Simulation summary

KLiS in F-43m / PBE / volume 22 Å³ per atom
SrAl2Ge2 in #139 / r²SCAN / energy of formation -0.4 eV per atom
LiInS2 in Pna21 / HSE06 / theoretical least direct gap 3.35 eV [experimental value: band gap 3.56 eV (295 K, optical transmittance)]
Li2ReO3 in #12, transition: Néel / PBE linear response, mean field / mean-field Néel temperature by linear response 581 K
CsLaHgTe3 in #63 / HSE06 / theoretical least direct gap 1.83 eV
ThMgZn2 in #225 / r²SCAN / net moment 0.0 μB per atom
CeN in #225 / PBEsol / density 8.24 g/cm³ / states at Fermi level 1.29 per eV per atom [experimental value: density 7.89 g/cm³]
LuCl3 in R-3 / PBE / net moment 0.0 μB per atom
Fe3O5 in Cmcm / r²SCAN+U / energy of formation -1.5 eV per atom
TiMnAs2 in #164 / r²SCAN / energy of formation -0.8 eV per atom
CsFe(SO4)2 in #147 / r²SCAN / largest atomic moment 3.99 μB / magnetisation 0.00 T / lead of parallel spins over the best other order -8 meV per magnetic atom
Na2HoScO4 in #166 / optB86b-vdW (remark: 4f levels left out) / theoretical band gap 4.2 eV
HfBeSi in #194 / PBE / shear modulus 118 GPa / Young's modulus 280 GPa
Th2MgH6 in #139 / r²SCAN+rVV10 / net moment 0.0 μB per atom
L12 Pt3Pb in #221, no spin / r²SCAN / energy of formation -0.1 eV per atom
merenskyite (PdTe2) / r²SCAN+rVV10 / net moment 0.0 μB per atom
KNbF5 in C2/c / r²SCAN / density 2.79 g/cm³ / energy above competing phases 67 meV/atom / cohesive energy 4.92 eV/atom
Pb2ZnF6 in C2/c / HSE06 / net moment 0.0 μB per atom
La2Au2In in P4/mbm / PBE / density 9.64 g/cm³ / energy above competing phases -23 meV/atom / cohesive energy 4.19 eV/atom / states at Fermi level 0.74 per eV per atom
KBBF (KBe2(BO3)F2) in R32 / an optimally tuned hybrid / theoretical band gap 10.5 eV [experimental value: optical gap 8.43 eV (UV absorption edge)]
RbAgSe in P4/nmm / r²SCAN+rVV10 / density 5.49 g/cm³ / energy above competing phases 24 meV/atom / cohesive energy 3.01 eV/atom
LiMnF4 in #14 / r²SCAN / density 3.52 g/cm³ / energy above competing phases -15 meV/atom / cohesive energy 4.37 eV/atom
Sc4N2S3 in #12 / r²SCAN / density 3.22 g/cm³ / energy above competing phases 42 meV/atom / cohesive energy 5.97 eV/atom
La2AuIn in #225 / r²SCAN / volume 29 Å³ per atom